At the PET-OMat-S (machine-learned potential) level, HgS4Zn3 (space group P-43m, No. 215) shows a cell volume per atom of 21.7 Å3/atom.
At the DFT-PBE level, B1 scandium nitride shows a computed energy gap between occupied and unoccupied states of 0.000 eV.
According to SevenNet-l3i5+D3(BJ) (machine-learned potential), Sb_Sn in 1T-tin diselenide (space group P-3m1, No. 164) (substitution level 1/9) has a ΔE_sub of 0.62 eV.
According to HSE06@PBE, the (10-11) face of α-aluminum oxide (space group R-3c, No. 167) (7.9 Å thick film) has an ionization potential of 8.73 eV.
According to DFT-r2SCAN, InN2Sc (space group R3m, No. 160) has an average high-frequency dielectric constant of 6.428 and a polarization-averaged long-wavelength refractive index of 2.535.
According to PBEsol+D3(BJ), the (11-20) face of AgBiIP (space group R3m, No. 160) (6.1 Å thick film) has a workfunction of 4.04 eV.
According to PBE+D3(BJ), NbS4W (space group Pmma, No. 51) has an a of 11.96 angstrom, a b-axis lattice constant of 3.230 angstrom and a lattice constant c of 5.608 angstrom.
According to DFT-r2SCAN, a freestanding sheet of 3R-MoSSe (2-layer) has a computed lowest direct band-gap energy E_dir of 1.195 eV.
At the MACE-MPA-0 (machine-learned potential) level, neutral Sn_Se (next to 3 Nb) in NbS2Se2Sn (space group P3m1, No. 156) (24-atom cell, chemical potentials of the pure elements) (remark: doubtful: it includes the strain energy of another functional's geometry) shows a defect formation energy of 1.56 eV.
At the DFT-PBEsol level, the (100) face of AlNaSi (space group P4/nmm, No. 129) (12.3 Å thick film) shows a DOS near E_F (about ±0.2 eV) of 0.092 states/eV per atom.
According to DFT-PBEsol, Al2EuGaPt (space group Fmm2, No. 42) has a DOS near E_F (about ±0.4 eV) of 1.042 states/eV per atom, a spin polarisation in the vicinity of the Fermi level of 61.80 %, a largest single-site spin moment (m_max) of 6.639 μ_B and an energy of mixing ΔE_mix (reference states: EuPtGa3 and EuPtAl3, both in space group I4mm) of -71.54 meV atom⁻¹.
Measurements on BN (P-6m2) find an optical gap of 6.04 eV (deep-UV cryogenic micro-photoluminescence of the exciton). According to DFT-HSE06, boron nitride (space group P-6m2, No. 187) has a computed band gap of 5.64 eV.
At the DFT-PBEsol level, B_C (site 1 of 7) in 21R-silicon carbide (space group R3m, No. 160) (with 14.3% boron) (remark: doubtful) shows a net magnetic moment of the simulation cell (spin only) of 0.119 μ_B and a largest single-site spin moment (m_max) of 0.046 μ_B.
At the DFT-PBEsol level, N_O in rutile rhodium dioxide (substitution level 1/16) shows a DOS near E_F (about ±0.4 eV) of 0.531 states/eV per atom.
According to DFT-PBEsol, the (110) face of fcc copper (5.0 Å thick film) has a mean NN distance of 2.448 angstrom, an extent of the slab's atomic coordinates along the surface normal of 3.585 angstrom and a shortest interatomic distance d_min of 2.448 angstrom.
According to MACE-MPA-0 (machine-learned potential), Al2As4Ga4PSb (space group C2, No. 5) has a Hill shear modulus of 33.19 GPa, an isotropic Young's modulus in the Voigt–Reuss–Hill (VRH) scheme of 85.42 GPa, an ω_max(Γ) of the simulation cell of 378.8 cm⁻¹ and an energy of mixing ΔE_mix (reference states: Ga2AlPAs2 and Ga2AlSbAs2, both in space group C2) of 1.538 meV atom⁻¹.
At the r2SCAN+rVV10 level, Bi_Se in tiemannite (mercury selenide) (substitution level 1/16) shows a computed energy gap between occupied and unoccupied states of 0.000 eV.
According to DFT-r2SCAN, corundum-type cobaltic oxide (remark: doubtful) has a m_h* (harmonic average over directions) of 7.371 mₑ.
According to DFT-PBE, the (100) surface of TiSe (space group Pnma) (6.4 Å film) has a workfunction of 4.61 eV.
At the DFT-PBE level, C_P in AsFe2Li2P (space group P4mm, No. 99) (substitution level 1/4) shows an a of 3.705 angstrom, a lattice constant c of 6.011 angstrom, a mean distance between the dopant and its 4 nearest neighbours of 1.877 angstrom and a relative change in volume per atom of -1.484 %.
Measurements on bulk In (I4/mmm) find a band gap of 0 eV (a metal, no gap). According to DFT-PBEsol, the (001) surface of In (space group I4/mmm) (15.7 Å film) has a computed band gap of 0.00 eV.
At the DFT (LDA) level, a freestanding sheet of bismuth telluride (space group R-3m, No. 166) (1 layer thick) shows a cleavage energy E_cl of 0.39 J m⁻².
According to DFT-PBE, Al_Sn (next to 5 S and 1 Se) in S3SeSn2 (space group Ima2, No. 46) (substitution level 1/8) has a ΔE_sub of -0.55 eV.
At the DFT-PBEsol level, a neutral Pt-on-Ni antisite in PtNiSi2 (space group Pmc21) (32-atom cell) shows an average outward movement of the atoms coordinating the defect site of 0.069 angstrom and a maximum displacement of a host atom from its unrelaxed position of 0.123 angstrom.